Computed values

r²SCAN gives sodium tungsten oxide (Na2WO4) (No. 63) a volume per atom of 15 Å3/atom. Experimentally, Na2WO4 (Fd-3m) has a volume of 13.59 Å³/atom (298 K, diffraction).